DFT results

Calculations on CsCu4P3 (R-3m) with r²SCAN (remark: without LO-TO splitting) yield a highest Γ-point phonon frequency of 336 cm⁻¹.
Calculations on AuS2Cl (C222_1, #20) with rVV10 (remark: without LO-TO splitting) yield a highest Γ-point phonon frequency of 605 cm⁻¹.
With PET-OMat-S (machine-learned potential), we obtain for Nb4Rh4Sn3Sb (P-43m, #215) (+0.5% biaxial strain in the (111) plane) (remark: without LO-TO splitting) a highest Γ-point phonon frequency of 223 cm⁻¹.
Calculations on Ca2N2H (C2/c, #15) (on the lattice of Ba2N2H) with GGA-PBEsol (remark: without LO-TO splitting) yield a highest Γ-point phonon frequency of 1211 cm⁻¹.
Measurements on unstrained CdTe (F-43m) find a highest zone-centre phonon of 141 cm⁻¹ (Raman scattering). With DFT-LDA, we obtain for zinc-blende CdTe (F-43m) (+0.8% uniaxial strain along [110]) (remark: without LO-TO splitting) a highest Γ-point phonon frequency of 150 cm⁻¹.
Calculations on RbSrAs (P4/nmm, #129) with r²SCAN (remark: without LO-TO splitting) yield a highest Γ-point phonon frequency of 158 cm⁻¹.
Calculations on Gd2Ni2Si5Ge (Amm2) with GGA-PBEsol (remark: without LO-TO splitting) yield a highest Γ-point phonon frequency of 413 cm⁻¹.
Calculations on Nb11Ru (Immm) with GFN1-xTB (tight binding) (remark: without LO-TO splitting) yield a highest Γ-point phonon frequency of 190 cm⁻¹.
With HSE, we obtain for TaNbTi (Imma, #74) (remark: without LO-TO splitting) a highest Γ-point phonon frequency of 353 cm⁻¹.
Calculations on ordered In0.8Al0.2As0.6Sb0.4 (R3m, #160) (-1.5% biaxial strain in the (0001) plane) with MACE-MPA-0 (machine-learned potential) (remark: without LO-TO splitting) yield a highest Γ-point phonon frequency of 280 cm⁻¹.
Calculations on MnNiO2 (Cmmm) with SevenNet-0 (machine-learned potential) (remark: without LO-TO splitting) yield a highest Γ-point phonon frequency of 426 cm⁻¹.
With MACE-MPA-0 (machine-learned potential), we obtain for VSb2 (I4/mcm, #140) (remark: without LO-TO splitting) a highest Γ-point phonon frequency of 195 cm⁻¹.